The (001) surface of BaAg4As2 (P42/mnm) (6.4 Å film) was studied in vdW-DF2, where its DOS near EF (about ±0.2 eV) equals 0.317 states/eV per atom. Within SevenNet-l3i5 (machine-learned potential), RbMgIrCl6 (#149) is found to have an arithmetic mean of the Voigt and Reuss shear moduli of 8.98 GPa, an E_VRH of 23.80 GPa, an elastic constant C11 of 43.12 GPa, an elastic constant C12 of 18.54 GPa, an elastic constant C13 of 14.88 GPa and an elastic constant C33 of 27.53 GPa. Within optB88-vdW, the (001) surface of Rh5NiIn6 (P2/m) (20.5 Å film) (remark: doubtful: it includes the strain energy of another functional's geometry) is found to have a surface energy of 1.12 J/m2. A (110) slab of IrNi3 (#123) (film thickness 9.2 Å) was studied in hybrid DFT (HSE06) (remark: doubtful: the cells may be in different spin or electronic states, so their differences needn't come from the stated change), where its net spin moment equals 0.97 μB/atom. Within DFT (r2SCAN), a (001) slab of OsAl2 (#139) (film thickness 16.6 Å) is found to have a surface energy of 2.14 J/m2. Within EAM (force field), CoPt (#2) is found to have an atomic volume of 12.9 Å³/atom. In experiments on CoPt (P4/mmm), the volume is 13.34 Å³/atom (diffraction). Within DFT (r2SCAN), a (010) slab of ScCr2Te4 (#12) (film thickness 9.9 Å) is found to have a DOS near EF (about ±0.2 eV) of 0.333 states/eV per atom, a spin polarization around the Fermi energy of 99.80 % and a maximum site-projected spin moment of 3.700 μ_B. Ta3Ru2Al (#123) was studied in DFT (LDA) (remark: doubtful: it includes the strain energy of another functional's geometry), where its formation energy equals -0.21 eV atom⁻¹. Mo at the Mg position (MoMg) in chalcopyrite MgSiP2 (6.25% Mo doping) was studied in DFT-PBEsol, where its computed maximum gap around the Fermi energy equals 0.699 eV and its computed energy separation between the highest filled and lowest empty states equals 0.355 eV. Experimentally, undoped MgSiP2 (chalcopyrite, I-42d) has a band gap of 2.03 eV. Zr4AsSe5 (#12) was studied in DFT (LDA) (remark: doubtful: it includes the strain energy of another functional's geometry), where its formation energy equals -1.36 eV atom⁻¹. Within HISS+SOC, a (100) slab of Cu2AlBSe4 (#82) (film thickness 10.8 Å) is found to have an EA of 5.12 eV. Within DFT (LDA), ordered W1.5Mo0.5Cr (#123) (remark: doubtful: it includes the strain energy of another functional's geometry) is found to have a formation energy of 0.07 eV atom⁻¹. A (010) slab of La2InGe (#38) (film thickness 4.6 Å) was studied in r²SCAN+D3(BJ)-ATM, where its workfunction equals 3.01 eV. Within DFT-PBEsol, a (11-20) slab of GaBAs2 (#156) (film thickness 7.3 Å) is found to have a valence band maximum below the vacuum level of 4.95 eV. Within DFT (r2SCAN), a neutral B interstitial defect (B_{i}) in BaNi4Au8 (#139) (26-site supercell) is found to have a maximum atomic displacement in the host lattice of 0.488 Å. Within HISS, a neutral In interstitial in Sr6AgIn (C2/m) (32-atom cell) is found to have a DOS near EF (about ±0.4 eV) of 0.742 states/eV per atom. Within rev-vdW-DF2, Ta at the Hf position (TaHf) in HfZrTiTe6 (#156) (substitution level 1/4) (remark: doubtful: it includes the strain energy of another functional's geometry) is found to have a substitution energy E_sub of 1.78 eV. Within hybrid DFT (HSE06), a (101) slab of V8Pt (#139) (film thickness 11.4 Å) is found to have a DOS near EF (about ±0.2 eV) of 0.682 states/eV per atom. Ta24MoW11 (#8) was studied in hybrid DFT (HSE06), where its DOS near EF (about ±0.4 eV) equals 0.795 states/eV per atom. Within DFT (r2SCAN), a (100) slab of V3C (#59) (film thickness 6.2 Å) (remark: doubtful: the run may have ended in a false, metastable or unconverged electronic or spin state) is found to have a net spin moment of 0.45 μB/atom. A (110) slab of Co5Si (#123) (film thickness 5.4 Å) was studied in DFT-PBEsol, where its average nearest-neighbor distance ⟨dNN⟩ equals 2.323 Å, its slab thickness d between the centres of the outermost atoms equals 4.160 Å and its min. internuclear distance equals 2.256 Å. Within DFT (r2SCAN), a neutral missing Ba atom (VBa) (next to 4 Au and 8 Zn) in Ba2AuZn3 (#69) (relative to the pure elements, supercell of 36 atoms) is found to have an energy of formation of 2.81 eV. Ca6HfSe5S3 (#42) was studied in LAK (remark: doubtful: it includes the strain energy of another functional's geometry), where its formation energy equals -2.16 eV atom⁻¹. A (100) slab of EuZn2Sn2 (#129) (film thickness 6.8 Å) was studied in DFT-PBEsol, where its average nearest-neighbor distance ⟨dNN⟩ equals 2.802 Å, its slab thickness d between the centres of the outermost atoms equals 5.137 Å and its min. internuclear distance equals 2.628 Å. A (11-20) slab of Cd3ZnS3Te (#160) (film thickness 8.3 Å) was studied in DFT (r2SCAN) (remark: doubtful: it includes the strain energy of another functional's geometry), where its surface energy equals 0.62 J/m2. Within DFT (r2SCAN), VMo2NbO8 (#65) (remark: not the ground state) is found to have a DOS near EF (about ±0.4 eV) of 0.316 states/eV per atom, a spin polarization around the Fermi energy of 14.24 % and a maximum site-projected spin moment of 1.410 μ_B. Within DFT (r2SCAN), a neutral Ti vacancy (site 4 of 5) in Zr2Ti6Si7Ge (Cm) (32-atom cell, from the pure elements) is found to have an energy of formation of 3.37 eV. K2AgVS4 (#70) was studied in hybrid DFT (HSE06), where its a-axis lattice constant equals 5.844 Å, its b lattice parameter equals 13.17 Å, its cell length c equals 22.48 Å, its crystal density equals 2.804 g cm⁻³, its average nearest-neighbor distance ⟨dNN⟩ equals 2.486 Å and its min. internuclear distance equals 2.154 Å. Measurements on it find a = 5.807, b = 12.939, c = 22.296 Å (diffraction, on the paper's own axes). Sr6ZrO8 (Fm-3m) was studied in DFT (r2SCAN), where its atomic volume equals 17.5 Å³/atom. Within HSE06+D3(BJ), Sb at the Sn position (SbSn) (site 4 of 5) in ordered SnS0.8Se1.2 (#156) (substitution level 1/15) (remark: doubtful: it includes the strain energy of another functional's geometry) is found to have a substitution energy E_sub of 1.18 eV. Sr3BiS4 (#139) was studied in MACE-MPA-0 (machine-learned potential), where its formation energy equals -1.64 eV atom⁻¹. The (100) surface of Cu2SiSeTe2 (Cmc21) (12.2 Å film) was studied in LAK, where its computed smallest direct gap equals 1.010 eV.